Computed values

MACE-MPA-0 (machine-learned potential) run on beta-quartz silica, +2.4% uniaxial deformation along [0001] finished: cell volume per atom = 14.0 Å3/atom [measured: unstrained SiO2 (P6222): volume 13.23 Å³/atom (diffraction)]
HSE06+D3 run on C2Cl2FNS (P212121), +2.4% biaxial strain in the (001) plane finished: cell volume per atom = 21.5 Å3/atom [measured: unstrained C2Cl2FNS (P212121): volume 20.56 Å³/atom (193 K, diffraction)]
GGA-PBEsol run on NiAs-type IrSn, biaxially strained by -1.5% in the (11-20) plane finished: cell volume per atom = 18.9 Å3/atom [measured: unstrained IrSn (P63/mmc): volume 19.05 Å³/atom (diffraction)]
r2SCAN+D3(BJ) run on WNb₂S₆ (P-6m2, no. 187), at 1 GPa finished: mean density of states in a window of roughly ±0.2 eV centred on E_F = 0.567 states/eV per atom
r²SCAN run on CuAu-ordered copper indium sulfide finished: cell volume per atom = 21.2 Å3/atom [measured: CuInS2 (I-42d): volume 21.04 Å³/atom (diffraction)]
LAK run on HfW₃O₈ (C222, no. 21) finished: calculated energy gap = 0.00 eV
OFR2 run on Ti₃SbO₂ (P-3m1, no. 164) finished: E_f = -1.64 eV per atom
HSE06 run on ordered Hf₀.₂₅Zr₀.₇₅O₂ (I-42m, no. 121), +1.5% biaxial (100) strain at constant perpendicular cell length (remark: doubtful: the differences between the cells may be largely numerical noise or rounding) finished: strong optical absorption onset E_onset at 10 μm⁻¹ = 5.893 eV, imaginary part of the refractive index at 193 nm = 0.457
HSE06 run on magnesium metasilicate post-perovskite, at 3 GPa finished: distance from oxygen to the furthest atom in its first coordination sphere = 1.795 Å, ΔV/V_0 = -1.287 %
r²SCAN run on Pt₃Ag₇ (C2/m, no. 12), +1.5% biaxial (001) strain at constant perpendicular cell length finished: mean nearest-neighbor separation = 2.847 Å, shortest Pt nearest-neighbour distance = 2.832 Å, distance from platinum to the furthest atom in its first coordination sphere = 2.929 Å
EAM (force field) run on PdCu₄ (Immm, no. 71) finished: incompressibility = 128 GPa
GGA-PBEsol run on CuAlTe2 (Pmn21) finished: E_f = -0.23 eV per atom
PBEsol+SOC run on MgNi₅ (P-62m, no. 189) finished: total magnetic moment per atom = 0.32 μB/atom
B3LYP run on C₄H₁₆Cl₆N₂Pt (Immm, no. 71), -0.8% uniaxial deformation along [100] finished: calculated minimum direct band gap = 3.937 eV
PET-OMat-S (machine-learned potential) run on Bi₂RuTiO₆ (C2/m, no. 12), at 12 GPa finished: cell volume per atom = 11.9 Å3/atom
MS0 run on LuRhH₆ (R-3m, no. 166) finished: cell volume per atom = 7.7 Å3/atom